Calculated properties

Q: What does LDA give for Li2TiF6 in P42/mnm?
A: The ΔHf is -3.61 eV atom⁻¹.

Task: estimate the PBE+D3(BJ) result for a two-dimensional crystal of WTiNaO4 in P3m1 (number of layers: 1).
Answer: ΔHf -2.06 eV atom⁻¹

Q: What does PBE+D3(BJ) give for a two-dimensional crystal of ZrHfSe4 in C2/m (number of layers: 1)?
A: The ΔHf is -1.23 eV atom⁻¹.

Q: What does PBE+D3 give for SrBaF2Cl2 in Imma?
A: The ΔHf is -3.34 eV atom⁻¹.

Task: estimate the PBEsol result for Ga4In3AlO12 in P-3m1 (remark: doubtful: it includes the strain energy of another functional's geometry).
Answer: ΔHf -1.88 eV atom⁻¹

Q: What does r2SCAN give for GaIn3Te4 in I422 (remark: doubtful: it includes the strain energy of another functional's geometry)?
A: The ΔHf is -0.32 eV atom⁻¹.

Task: estimate the PBEsol result for Al2RuNbTi in I4mm.
Answer: ΔHf -0.39 eV atom⁻¹

Q: What does AM05 give for Ga4ScAlN6 in Cm (remark: doubtful: it includes the strain energy of another functional's geometry)?
A: The ΔHf is -0.82 eV atom⁻¹.

Task: estimate the PBE result for Hf5CP4 in I4/m.
Answer: ΔHf -1.15 eV atom⁻¹

Task: estimate the PBEsol result for Si4C2SnGe in Pm.
Answer: ΔHf 0.32 eV atom⁻¹

Task: estimate the r2SCAN result for Cs2FI in P4/mbm (remark: doubtful: it includes the strain energy of another functional's geometry).
Answer: ΔHf -2.30 eV atom⁻¹

Task: estimate the PBE result for ZrGeO4 in Pmn21 (remark: doubtful: it includes the strain energy of another functional's geometry).
Answer: ΔHf -2.41 eV atom⁻¹

Task: estimate the SevenNet-l3i5 (machine-learned potential) result for Bi5SbAs6 in Cm.
Answer: ΔHf 0.05 eV atom⁻¹

Task: estimate the r2SCAN+rVV10 result for SnGeS2Se2 in Pm (remark: doubtful: it includes the strain energy of another functional's geometry).
Answer: ΔHf -0.35 eV atom⁻¹

Q: What does LAK give for Si6Ge2CSn3 in Cm (remark: doubtful: it includes the strain energy of another functional's geometry)?
A: The ΔHf is 0.38 eV atom⁻¹.

Q: What does vdW-DF give for ferroelectric lithium tantalate in R3c (remark: doubtful: it includes the strain energy of another functional's geometry)?
A: The ΔHf is -2.93 eV atom⁻¹.
As measured, LiTaO3 (R3c) has a formation enthalpy of -1416 kJ/mol (rhombohedral, powder, 298 K, oxide melt solution calorimetry with thermochemical cycle).

Q: What does SevenNet-0 (machine-learned potential) give for Janus PtSSe (remark: doubtful: it includes the strain energy of another functional's geometry)?
A: The ΔHf is -0.31 eV atom⁻¹.

Task: estimate the PBE result for NiCo2Si6 in Immm.
Answer: ΔHf -0.46 eV atom⁻¹

Task: estimate the LDA result for chalcopyrite zinc germanium phosphide (remark: doubtful: it includes the strain energy of another functional's geometry).
Answer: ΔHf -0.20 eV atom⁻¹
Measurements on it find a formation enthalpy of -96.7 kJ/mol.

Task: estimate the SCAN result for Ta2Nb3VN6 in P3.
Answer: ΔHf -1.30 eV atom⁻¹

Q: What does SCAN give for ZnNi2Co2La in Ama2 (remark: doubtful: it includes the strain energy of another functional's geometry)?
A: The ΔHf is -0.14 eV atom⁻¹.

Q: What does r2SCAN give for PdCdO2 in Pmna (remark: doubtful: it includes the strain energy of another functional's geometry)?
A: The ΔHf is -0.89 eV atom⁻¹.

Task: estimate the TPSS result for a two-dimensional crystal of Sn2SSe3 in Cm (number of layers: 1) (remark: doubtful: it includes the strain energy of another functional's geometry).
Answer: ΔHf -0.40 eV atom⁻¹

Task: estimate the PET-OMat-S (machine-learned potential) result for In2PSb in P3m1.
Answer: ΔHf -0.11 eV atom⁻¹

Q: What does PET-OMat-S (machine-learned potential) give for ZrHfN2 in C2/m?
A: The ΔHf is -1.77 eV atom⁻¹.

Task: estimate the PBE+D3(BJ) result for antimony selenide in Pnma.
Answer: ΔHf -0.27 eV atom⁻¹
As measured, Sb2Se3 (Pnma) has a formation enthalpy of -128.7 kJ/mol (298.15 K, weighted average of two determinations, calorimetry).

Q: What does r2SCAN give for ZrHf3N4 in Pm-3m?
A: The ΔHf is -1.98 eV atom⁻¹.

Q: What does LDA give for PtSnS2Se2 in Pm (remark: doubtful: it includes the strain energy of another functional's geometry)?
A: The ΔHf is -0.46 eV atom⁻¹.

Task: estimate the r2SCAN result for FeSbS in P2_1/c (remark: doubtful: it includes the strain energy of another functional's geometry).
Answer: ΔHf -0.26 eV atom⁻¹

Q: What does PBE give for Pt3SrO4 in Pm-3n?
A: The ΔHf is -1.03 eV atom⁻¹.

Q: What does LAK give for GaAl2As3 in Cc (remark: doubtful: it includes the strain energy of another functional's geometry)?
A: The ΔHf is -0.54 eV atom⁻¹.

Q: What does PET-MAD-S 1.6+D3(BJ) (machine-learned potential) give for a sheet of Pt4Tl2Bi3I3 in Cm (1 layer)?
A: The ΔHf is -0.22 eV atom⁻¹.